Benchmark for Cs3Ta2AsS11 (P21/c)

Volume
- calculated, r2SCAN+rVV10: 28.18 Å³/atom
- experiment: 27.89 Å³/atom (100 K, diffraction)